DFT results

Within PBEsol, Zr2TaMn3 (space group P4/mmm) (uniaxial [001] strain of +0.8%) is found to have a lattice constant a of 3.090 Å, a lattice constant c of 9.426 Å, a density of 9.747 g/cm³, a mean distance to the nearest neighbour of 2.667 Å, a shortest distance from Zr to its first shell of neighbours of 2.704 Å and a longest distance from Zr to its first shell of neighbours of 2.742 Å.

Within r2SCAN, Cu6V2S4TeSe3 (space group Cm) (+1% biaxial strain in the (001) plane) is found to have a lattice constant a of 13.44 Å, a lattice constant b of 8.054 Å, a lattice constant c of 7.637 Å, a density of 4.761 g/cm³, a mean distance to the nearest neighbour of 2.281 Å and a shortest distance from Se to its first shell of neighbours of 2.337 Å.

Within r2SCAN, ScNbN2 (space group P63/mmc) is found to have a lattice constant a of 3.072 Å, a lattice constant c of 10.61 Å, a density of 6.353 g/cm³ and a mean distance to the nearest neighbour of 2.211 Å. In the lab, ScNbN2 (P63/mmc) shows a = 3.063, c = 10.57 Å (ScMN2-type (inverse MAX phase), powder X-ray diffraction).

Within r2SCAN, Magnéli phase V9O17 is found to have a lattice constant a of 5.413 Å, a lattice constant b of 6.989 Å, a lattice constant c of 14.51 Å and a density of 4.714 g/cm³. Experimentally, it has a = 5.422, b = 7.014, c = 14.525 Å (single crystal, single-crystal X-ray diffraction, on the paper's own axes).

Within r2SCAN, CaAgBi (space group P63mc) (4 GPa) is found to have a lattice constant a of 4.761 Å, a lattice constant c of 7.579 Å, a density of 7.966 g/cm³, a mean distance to the nearest neighbour of 2.928 Å, a shortest distance from Bi to its first shell of neighbours of 2.850 Å and a longest distance from Bi to its first shell of neighbours of 3.491 Å. Measurements on CaAgBi (P63mc) at ambient pressure find a = 4.802, c = 7.826 Å (powder XRD).

ZnInGeAs3 (space group Cm) (-3% biaxial strain in the (001) plane) was studied in r2SCAN, where its lattice constant a equals 13.18 Å, its lattice constant b equals 3.978 Å, its lattice constant c equals 5.948 Å, its density equals 5.606 g/cm³, its mean distance to the nearest neighbour equals 2.435 Å and its shortest distance from In to its first shell of neighbours equals 2.589 Å.

HfTiGe (space group P4/nmm) (under biaxial strain of +2% in the (110) plane) was studied in r2SCAN, where its lattice constant a equals 3.810 Å, its lattice constant c equals 7.490 Å, its density equals 9.136 g/cm³, its mean distance to the nearest neighbour equals 2.712 Å, its shortest distance from Hf to its first shell of neighbours equals 2.751 Å and its longest distance from Hf to its first shell of neighbours equals 2.838 Å.

Within HSE06, MgCd2Zn3Te6 (space group Pmm2) is found to have a lattice constant a of 4.472 Å, a lattice constant b of 4.474 Å, a lattice constant c of 19.09 Å, a density of 5.263 g/cm³ and a mean distance to the nearest neighbour of 2.722 Å.